Crystal, Symmetry, System, experimental value, Theory, Average volume per atom [Å³ per atom]
nine-layer rhombohedral BaRuO3, -, -, volume 13.78 Å³/atom (diffraction), PET-OMat-S (machine-learned potential), 14.2
RbCu3TeSe, "P3m1, trigonal", -, -, rSCAN, 29.2
Ir-Co-Ni compound Ir2CoNi, "I-4m2, tetragonal", -, -, BEEF-vdW, 12.7
Ruddlesden-Popper Rb3Cd2Cl7, -, -, -, SevenNet-0 (machine-learned potential), 31.5
YPdZn4, R3m, -, -, HSE06, 17.0
ZrAgZnIn, Cmm2, -, -, SOGGA, 18.1
V-Al compound VAl, "Cmcm, orthorhombic", -, -, r²SCAN, 14.2
tantalum nickel antimonide (TaNiSb), "P63/mmc, hexagonal", -, -, PBEsol, 15.9
In6GaAs3Sb4, "Cm, monoclinic", at 4 GPa, -, r²SCAN, 29.1
Sc-Zr-Ru-Rh compound ScZrRuRh, "F-43m, cubic", -, -, PET-OMat-S (machine-learned potential), 17.2
ScNi, Pm-3m, -, volume 15.94 Å³/atom (diffraction), LDA, 14.6
sodium thallium aluminum fluoride (NaTl2AlF6), "Fm-3m, cubic", -, -, SevenNet-l3i5 (machine-learned potential), 15.2